[rev-vdW-DF2] chromium thiophosphate in C2/m, #12, collinear AFM, moments changing sign from one (110) plane to the next: net magnetization = 0.00 Bohr magnetons per atom
[rSCAN] MnPO3 in C2/m: net magnetization = 0.00 Bohr magnetons per atom
[DFT (PBEsol)] Fe2NiCu in Cm, #8: net magnetization = 1.43 Bohr magnetons per atom
[BLYP] L12 Fe3Ge: net magnetization = 1.62 Bohr magnetons per atom [measured: saturation moment per atom = 1.65 μB (cubic L1_2 (ε1), 0 K)]
[DFT (PBE)] Ca2FeTaO6 in P4/mmm, #123: net magnetization = 0.26 Bohr magnetons per atom
[DFT (PBE)] Co2Pd in P-3m1, #164: net magnetization = 1.27 Bohr magnetons per atom
[DFT (PBE)] Ba2SiVS6 in P-3m1, #164, with the lattice vectors of Ba2TiVS6: net magnetization = 0.10 Bohr magnetons per atom
[r2SCAN meta-GGA] Tl2VO2F in C2/m, #12: net magnetization = 0.00 Bohr magnetons per atom
[r2SCAN meta-GGA] L10 iron platinum in P4/mmm, #123: net magnetization = 1.76 Bohr magnetons per atom [measured: net moment = 1.7 μB/atom]
[r2SCAN meta-GGA] hedenbergite (CaFeSi2O6), FM ordering: net magnetization = 0.40 Bohr magnetons per atom
[RPBE] Ni2Cu in I4/mmm, #139: net magnetization = 0.33 Bohr magnetons per atom
[DFT (PBEsol)] Fe2PtNi in Cmmm, -3% biaxial strain in the (010) plane, other dimensions held: net magnetization = 1.54 Bohr magnetons per atom
[DFT (PBE)] Sr4CoPd4P5 in Cmcm, #63: net magnetization = 0.04 Bohr magnetons per atom
[DFT (PBE)] C15 HfCo2 in Fd-3m, #227, uniaxial strain ε = +2% along [001] (remark: doubtful): net magnetization = 0.44 Bohr magnetons per atom
[DFT (PBEsol)] MnFe2Ni9 in P4/mmm, #123: net magnetization = 1.20 Bohr magnetons per atom
[WC] CdCoF4 in P4/mmm, #123: net magnetization = 0.00 Bohr magnetons per atom